Simulation summary

tetragonal CoPtNi in I4mm | DFT (PBEsol) | magnetic moment: 0.97 μB/atom
orthorhombic PbSi3C4 in Pmm2 | LDA (VWN) | calculated smallest direct gap: 1.173 eV
TiCu in R-3m | DFT-LDA | density of states within about 0.2 eV of the Fermi level: 1.110 states/eV per atom | mean Fermi velocity: 3.467 10⁵ m/s
hexagonal ThSi (thorium monosilicide) in P6_3/mmc, -1.5% uniaxial strain along [0001] | DFT-LDA | volume: 31.8 Å³/atom [measured: unstrained ThSi (Pnma): volume = 24.08 Å³/atom (diffraction)]